Calculated properties

Ga5Sb4As [R3m]
functional: SevenNet-l3i5 (machine-learned potential)
formation energy from the elements: -0.16 eV per atom

trigonal Al2CuCGe [P3m1, no. 156]
functional: PET-OMAD-S (machine-learned potential)
formation energy from the elements: 0.26 eV per atom

monoclinic SiSBr2 [C2/m, no. 12]
functional: rVV10
electronic density of states near the Fermi level (within about 0.2 eV): 0.314 states/eV per atom

trigonal ordered HfSSe0.5Te0.5 [P3m1, no. 156]
functional: PBE+D3(BJ)
remark: doubtful
volume: 24.2 Å3/atom

Sn3ZnO4 [R3m], at 2 GPa
functional: rev-vdW-DF2
calculated bandgap: 1.22 eV

39R-silicon carbide [R3m, no. 160], +2.25% uniaxial strain along [0001], other dimensions held
functional: PBEsol
harmonic mean of the directional hole effective masses: 0.702 m_e
strain energy per atom: 8.574 meV per atom
uniaxial stress (tension positive): 11.67 GPa
experiment: unstrained SiC (phase not stated): hole mass = 1 m_e

SnSSe, sheet, +0.75% uniaxial strain in its plane, at right angles to a shortest lattice vector
functional: LDA
CBM depth below vacuum: 5.68 eV

LiAlF4 [P-43m]
functional: PBEsol
bulk elastic modulus: 48 GPa

body-centered cubic platinum
functional: r2SCAN
remark: doubtful
E − E_fcc: 100.5 meV per atom

TiCl2, sheet, on the lattice of TiS2
functional: r2SCAN
electronic density of states near the Fermi level (within about 0.2 eV): 0.967 states/eV per atom

orthorhombic Ti2Cr2AgCuS8 [Imm2, no. 44], +1% uniaxial strain along [100]
functional: PBEsol
max. atomic spin moment m_s: 2.706 μ_B
strain energy per atom: 0.492 meV per atom
uniaxial stress (tension positive): 0.976 GPa

Al4S3Se3 [P2/m]
functional: PBE+D3(BJ)
volume: 19.8 Å3/atom

InPb2ReO6 [Fm-3m]
functional: PBE
calculated bandgap: 0.00 eV

trigonal ordered MoReS3.5Se0.5 [P3m1, no. 156]
functional: r2SCAN
remark: doubtful: it includes the strain energy of another functional's geometry
formation energy from the elements: -0.61 eV per atom

hafnium oxide, freestanding sheet
functional: revPBE
ionization potential (IP): 7.94 eV

trigonal GeSi14C [P3m1, no. 156], +1.6% uniaxial strain along [11-20]
functional: PBEsol
lattice parameter a: 3.749 Å
c: 24.85 Å
mass per unit volume: 2.596 g/cm3
mean NN distance: 2.267 Å
minimum first-shell distance around Si: 1.926 Å
largest Si–ligand distance in the first coordination shell: 2.397 Å

cubic Fe3ReN [Pm-3m, no. 221]
functional: PBEsol
net spin moment: 0.90 μB per atom

trigonal ordered HfS0.25Se1.75 [P3m1, no. 156], +1% biaxial strain in the (0001) plane
functional: rev-vdW-DF2
remark: doubtful
c: 24.55 Å

FeSi-type ruthenium monosilicide
functional: AM05
G_VRH: 118.6 GPa
E_VRH: 305.4 GPa
stiffness matrix element C11: 357.5 GPa
stiffness matrix element C12: 180.7 GPa
stiffness matrix element C44: 144.4 GPa

orthorhombic ordered Si0.5Ge0.5O2 [Cmmm, no. 65], -2.25% biaxial strain in the (001) plane
functional: HSE06@PBE
calculated lowest direct band-gap energy E_dir: 5.406 eV

SnC [Imm2]
functional: LDA
formation energy from the elements: 1.08 eV per atom

PbSnCl4 [R-3m]
functional: PBE
formation energy from the elements: -1.11 eV per atom

monoclinic silicon [C2/m, no. 12], +3.6% uniaxial strain along [100]
functional: GFN1-xTB (tight binding)
calculated bandgap: 0.46 eV
experiment: unstrained Si (diamond, Fd-3m): band gap = 1.14 eV (298 K)

scheelite-type NaO4I
functional: PBEsol+D3
formation energy from the elements: -0.65 eV per atom
experiment: formation enthalpy = -429.3 kJ/mol (298.15 K)

Ag2Ni3Sn2 [C2/m]
functional: PW91
electronic density of states near the Fermi level (within about 0.2 eV): 0.607 states/eV per atom

rhombohedral AlBiSc2O6 [R3, no. 146]
functional: LDA
electron effective mass: 0.91 m_e

trigonal Al2Sc3InN6 [P3m1, no. 156]
functional: SevenNet-0 (machine-learned potential)
lowest Γ-point phonon frequency excluding acoustic modes (imaginary reported as negative): 63.29 cm⁻¹

B11 AgTi, +1.6% biaxial strain in the (110) plane
functional: PBEsol
volume: 16.7 Å3/atom
experiment: unstrained AgTi (P4/mmm): volume = 17.17 Å³/atom (diffraction)

trigonal Cd2CaAs2 [P-3m1, no. 164]
functional: r2SCAN
harmonic mean of the directional hole effective masses: 0.140 m_e

CuO [P63mc]
functional: PBEsol
electronic density of states near the Fermi level (within about 0.2 eV): 1.113 states/eV per atom
Fermi-surface average of v_F: 2.292 10⁵ m/s
G_VRH: 19.81 GPa
E_VRH: 56.93 GPa
stiffness matrix element C11: 156.3 GPa
stiffness matrix element C12: 129.0 GPa
experiment: CuO (C2/c): shear modulus = 47 GPa (polycrystal, measured elastic data extrapolated to full density), Young's modulus = 125 GPa (polycrystal, measured elastic data extrapolated to full density)

monoclinic ordered Cd0.6Zn0.4Se0.8Te0.2 [Cm, no. 8]
functional: TPSS
remark: doubtful: it includes the strain energy of another functional's geometry
formation energy from the elements: -0.57 eV per atom

hexagonal MoSnSe4 [P-6m2, no. 187], -1% biaxial strain in the (0001) plane
functional: LDA
calculated bandgap: 0.00 eV